Calculated properties

When InGa3Sb3As (Cm) is calculated with PET-OMAD-S (machine-learned potential), the lowest zone-center optical phonon frequency (negative if imaginary) is 38.76 cm^-1. When Al5Ag (Pmmm, #47) is calculated with hybrid DFT (HSE06), the density of electronic states g(E) within roughly 0.2 eV on either side of the Fermi level is 0.277 states/eV per atom. We ran hybrid DFT (HSE06) on SbSO (I4/mmm, #139) (+2% uniaxial strain along [110]) and found that its volume per atom is 17.5 Å³/atom. When L12 GaNi3 is calculated with DFT (PBEsol), the density of electronic states g(E) within roughly 0.4 eV on either side of the Fermi level is 1.012 states/eV per atom, the spin polarization P close to the Fermi level is -26.87 %, the Γ-point frequency of the computational cell's topmost phonon branch is 287.4 cm^-1 and the largest on-site spin moment is 0.269 μ_B. When orthorhombic WP (-1% uniaxial strain along [100]) is calculated with DFT (r2SCAN), the λ is 0.483 and the mean free path l_e of conduction electrons at 300 K is 4.606 nm. Measurements on unstrained WP (Pnma) find an electron–phonon coupling constant of 0.453 (single crystal, by McMillan's formula, McMillan formula). We ran hybrid DFT (HSE06) on ordered Ta0.75Nb0.25N (Pmm2, #25) and found that its calculated band gap E_g is 0.00 eV. When MoCo5 (Cmmm) is calculated with DFT (PBEsol), the crystal density is 9.922 g/cm³, the mean distance to the closest neighbouring atom is 2.450 Å, the length of lattice vector a is 3.525 Å, the lattice parameter b is 10.54 Å, the c is 3.519 Å and the average Co-site bond length (12 nearest neighbors) is 2.485 Å. We ran DD-r2SCANH on BaTiO3 (R-3) and found that its calculated band gap E_g is 6.02 eV. Experimentally, BaTiO3 (perovskite, P4mm) has a band gap of 3.3 eV (approximate). We ran LDA+U on VNbO5 (P4/nmm, #129) (at 9 GPa) and found that its calculated band gap E_g is 1.85 eV. We ran B1WC on GaAlBP3 (P3m1) (at 16 GPa) and found that its calculated minimum direct band gap is 2.480 eV. We ran SevenNet-0 (machine-learned potential) on Al3PtTi2 (R-3m, #166) (remark: without LO-TO splitting) and found that its maximum zone-center phonon frequency (no LO-TO splitting) is 484 cm^-1. We ran PET-OMat-S (machine-learned potential) on TaNb2MoC4 (Pmm2, #25) (remark: without LO-TO splitting) and found that its maximum zone-center phonon frequency (no LO-TO splitting) is 653 cm^-1. We ran hybrid DFT (HSE06) on Mg3Ir2PdIn3 (P-62m) and found that its density of electronic states g(E) within roughly 0.2 eV on either side of the Fermi level is 0.335 states/eV per atom. When YSeF (P4/nmm, #129) is calculated with DFT (r2SCAN), the ΔH_f is -3.20 eV per atom. When Sc2Si2O7 (P21/c) (on the lattice of Y2Si2O7) is calculated with DFT (PBEsol), the low-frequency dielectric constant is 20.7. When HgRuSrH6 (R3m, #160) is calculated with DFT (r2SCAN), the volume per atom is 11.4 Å³/atom. We ran DFT (PBEsol) on InCaCl3 (Cmcm, #63) and found that its ΔH_f is -1.81 eV per atom. When AlGaB2N4 (R3m, #160) (-0.5% biaxial strain in the (0001) plane) is calculated with DFT (r2SCAN), the lattice strain Δd/d_0 of the (0001) planes is 0.151 %. We ran DFT (r2SCAN) on PbIn2Br2I2 (C2/m, #12) (+2.4% biaxial strain in the (100) plane) and found that its lowest zone-center optical phonon frequency (negative if imaginary) is 20.31 cm^-1, its average high-frequency dielectric constant is 5.767 and its mean long-wavelength refractive index is 2.401. We ran mBEEF on Y3GeTe2 (C2/m, #12) and found that its density of electronic states g(E) within roughly 0.4 eV on either side of the Fermi level is 0.333 states/eV per atom. When HgRb2SiSe4 (I-42m, #121) is calculated with TASK, the directional harmonic mean hole mass ⟨1/m_h*⟩⁻¹ is 1.626 m_0. When Ge5Si3 (R3m) (+2.4% uniaxial strain along [11-20], other dimensions held) is calculated with hybrid DFT (HSE06), the calculated minimum direct band gap is 1.044 eV, the strain energy E_s is 6.485 meV per atom and the uniaxial normal stress (compression negative) is 3.892 GPa. When ordered PbS0.6Se0.4 (R-3m, #166) is calculated with DFT (r2SCAN), the ΔH_f is -0.69 eV per atom. We ran PET-MAD-S 1.6+D3(BJ) (machine-learned potential) on RhGaF6 (R-3, #148) and found that its VRH shear modulus G is 42.62 GPa, its Young's modulus (Voigt–Reuss–Hill average) is 103.2 GPa, its elastic stiffness constant C11 is 104.3 GPa, its elastic stiffness constant C12 is 10.02 GPa, its elastic stiffness constant C13 is 50.76 GPa and its elastic stiffness constant C33 is 127.1 GPa. We ran DFT (r2SCAN) on Al3PdZr2 (R-3m, #166) (+3% uniaxial strain along [1-100]) and found that its length of lattice vector a is 5.460 Å, its c is 12.52 Å, its crystal density is 5.803 g/cm³, its mean distance to the closest neighbouring atom is 2.746 Å, its shortest Al nearest-neighbour distance is 2.598 Å and its longest Al–neighbour distance in the first coordination sphere is 2.730 Å. When AlIn2As2Sb (P3m1, #156) is calculated with MACE-MPA-0 (machine-learned potential), the lowest zone-center optical phonon frequency (negative if imaginary) is 37.73 cm^-1. We ran vdW-DF3-opt1 on RhLiAg2H6 (Fm-3m, #225) and found that its volume per atom is 8.5 Å³/atom. When GeSiO3 (R-3, #148) is calculated with DFT (r2SCAN), the calculated band gap E_g is 3.37 eV. When Pt2PdCoN (P4/mmm, #123) (on the lattice of CoPdNi2N) is calculated with DFT (PBEsol) (remark: without LO-TO splitting), the maximum zone-center phonon frequency (no LO-TO splitting) is 724 cm^-1. We ran r2SCAN+SOC on FrKF2 (R-3m) and found that its calculated band gap E_g is 5.69 eV. When CaSr2O3 (P-3m1, #164) (-1% biaxial strain in the (0001) plane) is calculated with DFT (PBEsol), the volume per atom is 15.6 Å³/atom. When CdPd (Pm-3m, #221) (on the lattice of PdIn) is calculated with DFT (PBEsol), the density of electronic states g(E) within roughly 0.2 eV on either side of the Fermi level is 0.412 states/eV per atom.